Calculated properties

compound  symmetry  system  method  remark  result  experimental value
InAl3P4  Pmm2  -  PET-OMat-S (machine-learned potential)  -  Debye temperature (elastic) 444.3 K  -
(100)-oriented Rb₄OBr₂ surface  No. 139  film thickness 13.5 Å  PBEsol  -  electron affinity 1.68 eV  -
Pd3S2  R32  (10-11) surface, 13.1 Å film  HSE06  -  near-Fermi-level density of states (DOS, window half-width ≈ 0.2 eV) 0.325 states/eV per atom  -
Y₂VPO₈  No. 119  -  HSE06  -  calculated width of the largest electronic gap close to EF 4.799 eV; calculated E_gap (HOMO-LUMO) 4.799 eV  -
Ti₃Nb₃Pt₂  No. 155  -  r2SCAN  -  near-Fermi-level density of states (DOS, window half-width ≈ 0.4 eV) 0.683 states/eV per atom  -
Ir₂Rh  No. 71  -  r2SCAN  -  calculated Eg 0.00 eV  -
ordered Ga₀.₄Al₀.₆N  No. 160  neutral nitrogen vacancy defect (VN) (site 5 of 5), calculated in a cell of 40 atoms  HSE03  doubtful: the moment doesn't fit the electron count, so bands are partly filled on this k-mesh  calculated width of the largest electronic gap close to EF 2.591 eV; calculated E_gap (HOMO-LUMO) 0.000 eV; total spin moment per cell 0.750 μ_B; largest local magnetic moment (spin contribution) 0.033 μ_B  Ga0.4Al0.6N (alloy, wurtzite, P63mc): band gap = 4.72 eV (film, 295 K, optical transmission)
Zr₄CoNi₃Bi₄  No. 215  -  r2SCAN  -  mass per unit volume 9.876 g/cm³; average nearest-neighbor distance ⟨dNN⟩ 2.659 Å; a-axis lattice constant 6.227 Å; mean interatomic distance between nickel and its 8 nearest neighbouring atoms 2.702 Å; mean interatomic distance between cobalt and its 8 nearest neighbouring atoms 2.680 Å  -